Computed values

| Formula | Space group | Case | observed | Theory | Result |
|---|---|---|---|---|---|
| trigonal CrNaSe2 | P-3m1, no. 164 | pressurized to 4.5 GPa | CrNaSe2 (R-3m) at ambient pressure: saturation moment per atom 0.75 μB (single crystal, in a saturating field, 2 K, SQUID magnetometry) | HSE06 | magnetization M 0.75 Bohr magnetons per atom |
| monoclinic Bi2Cl8Hg3S2 | C2/m, no. 12 | - | band gap 3.26 eV (optical measurement) | PBE0@PBE | calculated energy band gap 4.73 eV |